First-principles data

Compound & Space group & System & Theory & Remark & net spin moment [μ_B/atom] & observed \\
\hline
monoclinic intermetallic Mn$_2$PtNi$_6$ & C2/m & - & MS1 & - & 1.35 & - \\
monoclinic manganese osmium silicide (MnOsSi$_2$) & P2$_1$ & - & r2SCAN & - & 0.60 & - \\
La2NiTiO6 & R-3 & - & r2SCAN & not the ground state & 0.20 & - \\
tetragonal iron gallium nitride (Fe$_6$Ga$_2$N) & P4/mmm & +0.8% biaxial strain in the (001) plane & r2SCAN & - & 1.66 & - \\
CoNiPt2 & Pmmm & Pmmm order with 50% unlike pairs & r2SCAN & - & 0.92 & - \\
trigonal chromium niobium hafnium nitride (Cr$_3$NbHf$_2$N$_6$) & P3m1 & - & PBEsol & - & 0.60 & - \\
Zn5Mn2Sb & I4mm & - & PBEsol & not the ground state & 0.01 & - \\
rhombohedral rubidium cerium sulfide (RbCeS$_2$) & R$\bar{3}$m & - & PBEsol & - & 0.25 & - \\
Dy2S2Te & I4/mmm & on the lattice of Ce2S2Te & r2SCAN-L & - & 1.96 & - \\
monoclinic manganese iron boride (MnFeB$_8$) & P2/m & - & SCAN & - & 0.05 & - \\
monoclinic intermetallic Co$_2$Ni$_3$Pt$_3$Al$_4$ & Pm & - & PBEsol & - & 0.16 & - \\
Ta3Co2Mo4 & P-3m1 & - & vdW-DF2 & - & 0.38 & - \\
tetragonal intermetallic ErLi$_2$Au$_3$ & P4/mmm & on the lattice of LaLi2Au3 & HSE06 & doubtful: the run may have ended in a false, metastable or unconverged electronic or spin state & 0.39 & - \\
hexagonal manganese chromium phosphide (MnCrP$_2$) & P6$_3$/mmc & - & AM05 & - & 0.25 & - \\
tetragonal intermetallic Fe$_5$CoRh$_2$ & I4/mmm & -2.25% biaxial strain in the (001) plane & WC & - & 2.18 & - \\
tetragonal intermetallic PuGa & I4/mmm & - & r2SCAN+SOC & - & 2.64 & - \\
trigonal BaFeGeO$_6$ & P312 & - & r2SCAN & - & 0.22 & - \\
Mn2PtPdNi2 & P4/mmm & at 6 GPa & HSE06 & - & 1.75 & - \\
Mn2Co4AlGe & P4/mmm & - & PBEsol+SOC & - & 1.12 & - \\
trigonal intermetallic Zr$_2$PdMn$_3$Al$_2$ & P3m1 & +0.8% biaxial strain in the (10-10) plane & HSE06 & - & 1.29 & - \\
triclinic intermetallic FeCo$_3$Pd & P$\bar{1}$ & P-1 order with 62% unlike pairs & r2SCAN & - & 1.73 & - \\
hexagonal intermetallic MnCo$_3$ & P6$_3$/mmc & - & r2SCAN & - & 2.23 & Co0.75Mn0.25 (alloy, Fm-3m): saturation moment per atom 0.5 μB (magnetisation) \\
hcp Ni & - & - & LAK & - & 0.74 & Ni (Fm-3m): saturation moment per atom 0.606 μB (at absolute zero) \\
Ba2CoOsO6 & P4/mmm & P4/mmm order with 67% unlike pairs & PBEsol & - & 0.39 & - \\